{"compound": "Li5TiNAs2", "space_group": "P4/mmm", "method": "MACE-MPA-0 (machine-learned potential)", "lowest ω_opt(Γ) (< 0 if imaginary) [1/cm]": -284.1}
{"compound": "Cu5Ta", "space_group": "R-3c", "method": "MACE-MPA-0 (machine-learned potential)", "lowest ω_opt(Γ) (< 0 if imaginary) [1/cm]": 47.27}
{"compound": "ordered Sn0.5Si0.5C", "space_group": "P3m1", "method": "HSE06", "theoretical electronic band gap [eV]": 1.9}
{"compound": "cubic perovskite HfSrO3", "measured": "HfSrO3 (Pnma): band gap = 6.1 eV (film, spectroscopic ellipsometry)", "method": "r²SCAN+rVV10", "theoretical smallest direct gap [eV]": 4.652}
{"compound": "AlBaSiH", "space_group": "P3m1", "method": "PBEsol", "lowest ω_opt(Γ) (< 0 if imaginary) [1/cm]": 145.8}
{"compound": "TiZr2SSe5", "space_group": "Cm", "system": "+1% uniaxial strain along [010]", "method": "PBE+D3(BJ)", "mean atomic volume [Å^3/atom]": 23}
{"compound": "ordered WS1.5Te0.5", "space_group": "P3m1", "system": "-3.6% uniaxial strain along [1-100], other dimensions held", "method": "SevenNet-l3i5+D3(BJ) (machine-learned potential)", "strain energy per atom [meV atom⁻¹]": 12.43, "longitudinal stress in uniaxial tension (+) or compression (−) [GPa]": -6.021}
{"compound": "MoHfTe4", "space_group": "P-6m2", "method": "rev-vdW-DF2", "remark": "doubtful", "length of lattice vector c [Å]": 13.96}
{"compound": "ReMoS2Se2", "space_group": "P3m1", "system": "at 3 GPa", "method": "r2SCAN", "DOS within ~0.2 eV of EF [states/eV per atom]": 0.424}
{"compound": "fcc Au", "measured": "shear modulus = 28.5 GPa (polycrystal, hard drawn), Young's modulus = 80 GPa, C11 = 192.3 GPa (fcc, 298 K), C12 = 162.98 GPa (single crystal, 296.5 K), C44 = 42 GPa (fcc, 298 K), Poisson's ratio = 0.42 (fcc)", "method": "EAM (force field)", "Voigt–Reuss–Hill shear modulus [GPa]": 30.60, "aggregate Young's modulus Y (VRH) [GPa]": 86.87, "c11 [GPa]": 202.4, "c12 [GPa]": 169.4, "c44 [GPa]": 46.19, "Poisson's ratio (Voigt–Reuss–Hill average)": 0.420}
{"compound": "Mn2CaTe3", "space_group": "P-3m1", "method": "r2SCAN", "remark": "not the ground state", "largest atomic spin magnetic moment [μB]": 4.464}
{"compound": "Li2O3", "space_group": "C2/m", "method": "PBE", "E_f [eV atom⁻¹]": -1.0}
{"compound": "Co2LiO3", "space_group": "C2/c", "method": "HSE06", "magnetic moment [μB/atom]": 0.5}
{"compound": "Co2FeSi6", "space_group": "P-3m1", "system": "+2% uniaxial strain along [0001], other dimensions held", "method": "PBEsol", "DOS within ~0.2 eV of EF [states/eV per atom]": 0.529, "longitudinal stress in uniaxial tension (+) or compression (−) [GPa]": 5.359}
{"compound": "Ba2InReO6", "space_group": "Fm-3m", "method": "LAK", "magnetic moment [μB/atom]": 0.2}
{"compound": "ordered Ge0.3Si0.7", "space_group": "Imm2", "system": "at 4 GPa", "method": "GFN1-xTB (tight binding)", "mean atomic volume [Å^3/atom]": 22}
{"compound": "MnAs2FeO6", "space_group": "R3m", "method": "PW91", "magnetic moment [μB/atom]": 0.1}
{"compound": "ferroelectric NbLiO3", "space_group": "R3c", "system": "-1.5% uniaxial strain along [11-20]", "method": "PBE", "lowest ω_opt(Γ) (< 0 if imaginary) [1/cm]": 143.9}
{"compound": "MgTiO3", "space_group": "P4mm", "method": "PBE+D3(BJ)", "remark": "doubtful", "mh* (harmonic average over directions) [m_e]": 1.408}
{"compound": "PtCo4Ge", "space_group": "P-6m2", "method": "PBEsol", "DOS within ~0.2 eV of EF [states/eV per atom]": 1.178, "spin polarization near the Fermi level [%]": -53.10, "largest atomic spin magnetic moment [μB]": 1.632}
{"compound": "Bi2Mg2Sr", "space_group": "P-3m1", "method": "PBE", "theoretical density [g/cm^3]": 5.633, "average nearest-neighbor distance [Å]": 3.064, "lattice constant a [Å]": 4.850, "length of lattice vector c [Å]": 8.021, "average nearest-neighbor distance at the 6-coordinate Sr site [Å]": 3.458}
{"compound": "InGa2AlAs4", "space_group": "Cm", "system": "+0.75% uniaxial strain along [001]", "method": "LDA", "electron effective mass m* [m_e]": 0.04}
{"compound": "B1 BaSe", "system": "+3.6% uniaxial strain along [111], other dimensions held", "measured": "unstrained BaSe (NaCl structure, Fm-3m): band gap = 3.42 eV (2 K, indirect, X-Gamma)", "method": "PBE0", "theoretical electronic band gap [eV]": 3.5}
{"compound": "V8N5", "space_group": "Cmmm", "method": "PBE", "mean atomic volume [Å^3/atom]": 10}
{"compound": "HfZrS4", "space_group": "P21/m", "method": "PBEsol", "theoretical smallest direct gap [eV]": 0.968}
{"compound": "TiHfScCuO6", "space_group": "R3", "method": "SevenNet-l3i5 (machine-learned potential)", "E_f [eV atom⁻¹]": -2.8}
{"compound": "rutile HfO2", "space_group": "P4_2/mnm", "system": "+1.2% biaxial strain in the (001) plane", "measured": "unstrained HfO2 (P21/c): highest zone-centre phonon = 773 cm⁻¹ (Raman scattering)", "method": "PBE", "remark": "without LO-TO splitting", "top zone-centre optical mode [1/cm]": 756}
{"compound": "ReTiSe3Te", "space_group": "P3m1", "system": "at 6 GPa", "method": "rev-vdW-DF2", "mean atomic volume [Å^3/atom]": 20}
{"compound": "B2 KBr", "measured": "KBr (phase not stated): static permittivity = 4.9 (298 K, 10^2 to 10^10 Hz)", "method": "PBEsol", "ε(0)": 8}
{"compound": "ZrSnO4", "space_group": "C2", "system": "+1.5% biaxial strain in the (001) plane, other dimensions held", "method": "LAK", "remark": "doubtful: a control may not isolate what it is meant to, or may not be quite as described", "mh* (harmonic average over directions) [m_e]": 3.445}
{"compound": "TaPb2AlO6", "space_group": "Pmm2", "system": "on the lattice of ScPb2TaO6", "method": "PBE", "theoretical smallest direct gap [eV]": 2.636}
{"compound": "Co2Pt2VGe", "space_group": "P-6m2", "method": "PBEsol", "remark": "doubtful", "DOS within ~0.2 eV of EF [states/eV per atom]": 0.799, "spin polarization near the Fermi level [%]": 3.53, "largest atomic spin magnetic moment [μB]": 1.232}